## hexagonal cadmium(II) selenide
revPBE+D3 results
elastic constant C33: 72.54 GPa
elastic constant C44: 10.02 GPa
Poisson's ratio (Hill average): 0.402
longitudinal speed of sound in a polycrystal: 3.388 km/s
transverse speed of sound in a polycrystal: 1.373 km/s
elastic Debye temperature: 152.4 K
experiment: C33 = 81.7 GPa (hexagonal, 298 K, ultrasound), C44 = 13.4 GPa (hexagonal, single crystal, 298 K), Poisson's ratio = 0.38 (polycrystal, 295 K, from pulse-echo speeds of sound), longitudinal speed of sound = 3.86 km/s (single crystal, 300 K, piezoelectrically active mode), transverse speed of sound = 1.59 km/s, Debye temperature = 180 K

## HfNb3N4 (C2/c)
r2SCAN results
density of states within about 0.4 eV of the Fermi level: 0.293 states/eV per atom
energy relative to the Imm2 order: -7.269 meV/atom

## cubic vanadium(IV) carbide, +1% (001) biaxial strain
PBEsol results
volume: 9 Å³ per atom
experiment: unstrained VC (Fm-3m): volume = 9.14 Å³/atom (diffraction)

## CoPd2Ni (Pmm2)
PBE results
density of states within about 0.2 eV of the Fermi level: 1.026 states/eV per atom
mean Fermi velocity: 3.061 10⁵ m/s
spin polarisation near the Fermi level: -72.14 %
largest spin moment on one atom: 1.952 μB

## La2Lu2N3F3 (Pm), +2% (001) biaxial strain
r2SCAN results
longest distance from La to its first shell of neighbours: 2.736 Å
strain normal to the (001) plane: -1.899 %

## calcium selenate (CaSeO4) (Cmcm)
MACE-MPA-0 (machine-learned potential) results
formation energy: -1.8 eV per atom
experiment: CaSeO4 (phase not stated): formation enthalpy = -265.25 kcal/mol (298 K)

## lithium metaniobate (LiNbO3) (Pna2_1)
LDA results
remark: doubtful: it includes the strain energy of another functional's geometry
energy relative to the Pm-3m structure: -161.9 meV/atom

## NiAuAg6In4 (Cm), (010)-plane biaxial strain: +2%, cell clamped out of plane
r2SCAN results
mean distance to the nearest neighbour: 2.841 Å
shortest distance from In to its first shell of neighbours: 2.763 Å
longest distance from In to its first shell of neighbours: 3.382 Å

## CuZr2 (I4/mmm)
LDA results
lattice constant a: 3.164 Å
lattice constant c: 10.92 Å
density: 7.473 g/cm³
mean distance to the nearest neighbour: 2.793 Å
experiment: a = 3.22, c = 11.183 Å (diffraction)

## Hg2SeTe (R3m), under 6 GPa pressure
PBE results
volume: 30 Å³ per atom

## Ti2Sn (P63/mmc), +1% biaxial strain in the (0001) plane
PBEsol results
lattice constant a: 4.738 Å
lattice constant c: 5.548 Å
density: 6.603 g/cm³
mean distance to the nearest neighbour: 2.748 Å
shortest distance from Ti to its first shell of neighbours: 2.736 Å
longest distance from Ti to its first shell of neighbours: 3.067 Å
experiment: unstrained Ti2Sn (hP6, P63/mmc): a = 4.65 Å

## Zr2GeO3 (P-6m2)
PBE results
remark: doubtful: it includes the strain energy of another functional's geometry
formation energy: -2.0 eV per atom

## Ga3NPAs (P3m1)
PBE results
formation energy: -0.2 eV per atom

## TiMoRe2 (Fm-3m)
r2SCAN results
remark: doubtful: it includes the strain energy of another functional's geometry
formation energy: -0.4 eV per atom

## ZnSnO2 (P4mm)
PBE+D3(BJ) results
volume: 17 Å³ per atom

## SnSi11 (P3m1)
PBEsol results
volume: 21 Å³ per atom

## ScAlN2 (P-6m2), [1-100], [0001] shear strain component = +4.5%
PBE results
mean electronic relative permittivity: 6.146

## Ga3AlAs4 (Cc)
PBEsol results
energy relative to the Pm order: -0.043 meV/atom

## rock-salt TlCl (Fm-3m)
PET-OMAD-S (machine-learned potential) results
remark: without LO-TO splitting
highest zone-center phonon frequency: 79 cm⁻¹
experiment: TlCl (Pm-3m): zone-centre TO phonon = 62.8 cm⁻¹ (infrared absorption maximum)

## cubic gallium monoarsenide
PBE+D3(BJ) results
remark: without LO-TO splitting
highest zone-center phonon frequency: 269 cm⁻¹
experiment: highest zone-centre phonon = 269 cm⁻¹ (far-infrared ellipsometry)

## Ga7AlSb8 (P-4m2)
PET-OMat-S (machine-learned potential) results
shear modulus (Hill average): 29.63 GPa
Young's modulus (Hill average): 73.18 GPa
elastic constant C11: 90.56 GPa
elastic constant C12: 15.75 GPa
elastic constant C13: 32.05 GPa
elastic constant C33: 73.52 GPa

## Bi3InS3Se3 (R3m)
revPBE+D3(BJ) results
hole mass (harmonic mean over directions): 0.582 m_e

## rhombohedral graphite (carbon)
GFN1-xTB (tight binding) results
shear modulus (Hill average): 110.5 GPa
Young's modulus (Hill average): 275.4 GPa
elastic constant C11: 1169 GPa
elastic constant C12: 336.6 GPa
elastic constant C13: 2.08 GPa
elastic constant C33: 23.83 GPa
experiment: C (diamond, Fd-3m): shear modulus = 535.7 GPa (298 K, isotropic average), Young's modulus = 1000 GPa

## Ru2SnSeS2 (Pc), +2% biaxial strain in the (010) plane
PBE results
energy relative to the unstrained cell: 9.652 meV/atom
mean in-plane stress, positive in tension: 4.196 GPa